DFT results

SC16 copper monobromide, pressure: 4 GPa by DFT (PBEsol) (remark: without LO-TO splitting) → top zone-centre optical mode 224 cm-1; vs observed: CuBr (F-43m) at ambient pressure: highest zone-centre phonon = 135 cm⁻¹ (77 K, inelastic neutron scattering)
Ni3Mn3Ge2 (R-3m) by SevenNet-l3i5 (machine-learned potential) (remark: without LO-TO splitting) → top zone-centre optical mode 275 cm-1
AlCNi3 (Pm-3m) by MACE-MPA-0 (machine-learned potential) (remark: without LO-TO splitting) → top zone-centre optical mode 534 cm-1
demicheleite-(I) (bismuth thioiodide) (Pnma), uniaxial strain ε = +3% along [010] by PBE+D3(BJ) (remark: without LO-TO splitting) → top zone-centre optical mode 284 cm-1; vs observed: BiSI (Pnma): highest zone-centre phonon = 284 cm⁻¹ (film, Raman)